DFT results

Compound	Symmetry	Case	experiment	Theory	Remark	Result
coloradoite (HgTe)	-	using the CdTe cell parameters	unstrained HgTe (F-43m): shear modulus 14.7 GPa, Young's modulus 39.4 GPa (290 K, Hill average from single-crystal stiffnesses), C44 20.4 GPa (single crystal, 290 K), Poisson's ratio 0.344 (isotropic average of measured elastic constants); unstrained HgTe (zinc blende, F-43m): C11 53.6 GPa (300 K); unstrained HgTe (zincblende, F-43m): C12 38.1 GPa (290 K)	PET-OMAD-S (machine-learned potential)	-	shear modulus (VRH average) 9.01 GPa; modulus of elasticity (Hill average) 25.17 GPa; c11 45.53 GPa; c12 37.78 GPa; c44 15.67 GPa; νH 0.396
MgZnO2	Pm	+1% biaxial strain in the (010) plane	-	PET-OMAD-S (machine-learned potential)	-	volume per atom 12 Å³ per atom
cubic YAu3	Pm-3m	-	-	r²SCAN	-	near-Fermi-level density of states (DOS, window half-width ≈ 0.2 eV) 0.463 states/eV per atom; average band velocity magnitude at EF 7.741 10⁵ m/s
CuAu-ordered GaP0.5As0.5	-	using the Al2PAs cell parameters	-	GGA-PBEsol	-	shear modulus (VRH average) 47.39 GPa; modulus of elasticity (Hill average) 116.5 GPa; c11 143.9 GPa; c12 22.83 GPa; c13 49.35 GPa
rhombohedral InGaAl2O6	R3	pressurized to 5 GPa	-	HSE06@PBE	-	calculated bandgap energy 5.1 eV
orthorhombic Zr3GeO8	Cmmm	-	-	GGA-PBEsol	-	lowest optical-branch frequency at the BZ center (negative for an imaginary mode) 60.28 cm^-1
tetragonal ordered KCl0.8I0.2	P4/mmm	-	-	WC	-	calculated Eg^dir 3.836 eV
orthorhombic Pb2Hf2N3F3	Pmmm	-	-	AM05	-	volume per atom 14 Å³ per atom
NaTi6Cr2O13	R-3	-	-	PBE+U	-	lattice constant a 7.808 Å; c 14.01 Å
tetragonal SiO2	I4_1/amd	-	SiO2 (P3121): volume 12.58 Å³/atom (diffraction)	GGA-PBE	-	volume per atom 9 Å³ per atom
monoclinic Li2TaNbO6	C2	-	-	SevenNet-l3i5+D3(BJ) (machine-learned potential)	-	volume per atom 12 Å³ per atom
Au2S	Pn-3m	at 1.5 GPa	-	AM05	-	lowest optical-branch frequency at the BZ center (negative for an imaginary mode) 19.36 cm^-1
rhombohedral Bi2O3	R-3c	using the Cr2O3 cell parameters	-	LDA	-	near-Fermi-level density of states (DOS, window half-width ≈ 0.2 eV) 0.062 states/eV per atom
rhombohedral V2Nb3Ta2C7	R3m	uniaxial strain ∥ [0001]: -3%, transverse dimensions constant	-	PET-OMat-S (machine-learned potential)	-	E_strain 15.44 meV/atom; tension-positive uniaxial stress -15.65 GPa
orthorhombic ZnGeN2	Pna21	-	volume 11.40 Å³/atom (diffraction)	PW91	-	volume per atom 12 Å³ per atom
monoclinic ScGa3O6	Cm	-	-	mBJ	doubtful	hole conductivity effective mass (directional harmonic mean) 2.829 m0